Calculated properties

Pt2In2Sn (P-3m1) by GAM → density of states within about 0.2 eV of the Fermi energy 0.298 states/eV per atom
AlAu5Hf (P4/mmm), lattice fixed to that of HfPt5Al by rSCAN → density of states within about 0.2 eV of the Fermi energy 0.531 states/eV per atom
MnPPd5 (P4/mmm) by HSE06 → density of states within about 0.2 eV of the Fermi energy 0.211 states/eV per atom, spin polarization near the Fermi level 34.09 %, highest spin magnetic moment among all atomic sites 4.532 μ_B
Eu4SeTe3 (R-3m) by PBEsol (remark: doubtful: the average over energy may be far from the value at the Fermi level itself, and can even change the other way) → density of states within about 0.2 eV of the Fermi energy 1.798 states/eV per atom
ordered Sn0.5Ge0.5 (R-3m), (0001) in-plane biaxial strain of +2% by PBEsol → density of states within about 0.2 eV of the Fermi energy 0.190 states/eV per atom, average Fermi velocity 4.952 10⁵ m/s, strain energy Es 6.010 meV atom⁻¹, ⟨σ∥⟩ (tension positive) 1.694 GPa
AgAuIn2 (Amm2), lattice fixed to that of AgZnIn2 by optB88-vdW → density of states within about 0.2 eV of the Fermi energy 0.348 states/eV per atom
Ba2O3Sc (Immm), +0.75% axial strain in the [001] direction by HSE06 → density of states within about 0.2 eV of the Fermi energy 0.105 states/eV per atom, strain energy Es 0.391 meV atom⁻¹, uniaxial tensile stress (negative in compression) 0.903 GPa
hcp lutecium, (11-20) in-plane biaxial strain of +1% by rev-vdW-DF2 → density of states within about 0.2 eV of the Fermi energy 1.700 states/eV per atom, average Fermi velocity 2.927 10⁵ m/s, strain energy Es -1.771 meV atom⁻¹, ⟨σ∥⟩ (tension positive) 0.976 GPa
LaNPtSi (P4/nmm) by r2SCAN+SOC → density of states within about 0.2 eV of the Fermi energy 0.389 states/eV per atom
Mo5Ta3 (C2) by PBEsol → density of states within about 0.2 eV of the Fermi energy 0.510 states/eV per atom, G_VRH 106.0 GPa, VRH Young's modulus 279.3 GPa, νH 0.317, vL (polycrystal) 5.480 km/s, polycrystalline transverse sound velocity 2.834 km/s
CNVW (P3m1), +0.8% axial strain in the [11-20] direction by OFR2 → density of states within about 0.2 eV of the Fermi energy 0.200 states/eV per atom, average Fermi velocity 2.722 10⁵ m/s
Fe2Zn2Ge (P-3m1) by PBEsol → density of states within about 0.2 eV of the Fermi energy 0.602 states/eV per atom, spin polarization near the Fermi level -7.45 %, G_VRH 47.62 GPa, VRH Young's modulus 125.8 GPa, C11 214.5 GPa, C12 112.5 GPa
ZrVGe (I4/mmm) by r2SCAN+SOC → density of states within about 0.2 eV of the Fermi energy 0.503 states/eV per atom
CoNiSi2 (Pmc2_1) by WC → density of states within about 0.2 eV of the Fermi energy 0.321 states/eV per atom
In2Si (I4/mcm), lattice fixed to that of In2Al by PBEsol → density of states within about 0.2 eV of the Fermi energy 0.414 states/eV per atom, direction-averaged ωp 8.804 eV, ωp (basal plane) 8.386 eV, free-carrier plasma energy in the c direction 9.587 eV, orientationally averaged ρλ figure of merit 7.955 10⁻¹⁶ Ω m², resistivity–mean free path product in the basal plane 8.659 10⁻¹⁶ Ω m²
Fe2CoIr6 (P-31m), +3% biaxial strain in the (0001) plane by PBEsol → density of states within about 0.2 eV of the Fermi energy 1.044 states/eV per atom, spin polarization near the Fermi level -10.59 %, highest spin magnetic moment among all atomic sites 2.627 μ_B, strain energy Es 48.10 meV atom⁻¹, ⟨σ∥⟩ (tension positive) 18.02 GPa
Pd3W (I4/mmm) by LDA (VWN) → density of states within about 0.2 eV of the Fermi energy 0.670 states/eV per atom, average Fermi velocity 3.847 10⁵ m/s
Ca3Hg2Ga (P4/mmm) by PBEsol → density of states within about 0.2 eV of the Fermi energy 0.507 states/eV per atom
α-titanium, +2% axial strain in the [0001] direction by AM05 → density of states within about 0.2 eV of the Fermi energy 1.129 states/eV per atom, average Fermi velocity 2.689 10⁵ m/s, direction-averaged ωp 3.791 eV, ωp (basal plane) 3.690 eV, free-carrier plasma energy in the c direction 3.985 eV, orientationally averaged ρλ figure of merit 11.86 10⁻¹⁶ Ω m² [observed: unstrained Ti (P63/mmc): plasma energy 2.52 eV (Drude fit by eye to infrared optical constants)]
Cu3In (I4/mmm) by r²SCAN → density of states within about 0.2 eV of the Fermi energy 0.267 states/eV per atom, average Fermi velocity 12.71 10⁵ m/s, direction-averaged ωp 9.176 eV, ωp (basal plane) 9.174 eV, free-carrier plasma energy in the c direction 9.181 eV, orientationally averaged ρλ figure of merit 7.559 10⁻¹⁶ Ω m²
InGa3Sb3As (Cm) by PBEsol+D3(BJ) → density of states within about 0.2 eV of the Fermi energy 0.040 states/eV per atom
AuTe2S (Cm) by optB88-vdW → density of states within about 0.2 eV of the Fermi energy 0.359 states/eV per atom, average Fermi velocity 5.823 10⁵ m/s, direction-averaged ωp 3.777 eV, orientationally averaged ρλ figure of merit 23.86 10⁻¹⁶ Ω m²
TaW8Zr (P-1) by r²SCAN → density of states within about 0.2 eV of the Fermi energy 0.433 states/eV per atom
CrB4 (Immm) by r²SCAN → density of states within about 0.2 eV of the Fermi energy 0.100 states/eV per atom
ScAgCd2 (Fm-3m), -0.8% biaxial strain in the (111) plane by rSCAN → density of states within about 0.2 eV of the Fermi energy 0.421 states/eV per atom, average Fermi velocity 6.052 10⁵ m/s
hafnium tin carbide (Hf2SnC) (R3m) by HSE03 → density of states within about 0.2 eV of the Fermi energy 0.290 states/eV per atom, average Fermi velocity 7.619 10⁵ m/s
BGaIrNi2 (P4/mmm) by optB86b-vdW → density of states within about 0.2 eV of the Fermi energy 0.539 states/eV per atom
PtSi4C4Sn (P3m1), +1% biaxial strain in the (11-20) plane by PBEsol → density of states within about 0.2 eV of the Fermi energy 0.155 states/eV per atom, strain energy Es 3.017 meV atom⁻¹, ⟨σ∥⟩ (tension positive) 3.943 GPa
NbPdS2 (P-6m2) by LDA+SOC → density of states within about 0.2 eV of the Fermi energy 0.459 states/eV per atom, average Fermi velocity 3.760 10⁵ m/s
Ge2NiPtSi2 (R-3m), +1.2% axial strain in the [0001] direction by r²SCAN → density of states within about 0.2 eV of the Fermi energy 0.318 states/eV per atom, strain energy Es 0.690 meV atom⁻¹, uniaxial tensile stress (negative in compression) 0.679 GPa
GaLi3 (Fm-3m) by PBEsol → density of states within about 0.2 eV of the Fermi energy 0.393 states/eV per atom, average Fermi velocity 8.137 10⁵ m/s
Mo2NbV (F-43m) by LDA (VWN) → density of states within about 0.2 eV of the Fermi energy 0.735 states/eV per atom, average Fermi velocity 6.306 10⁵ m/s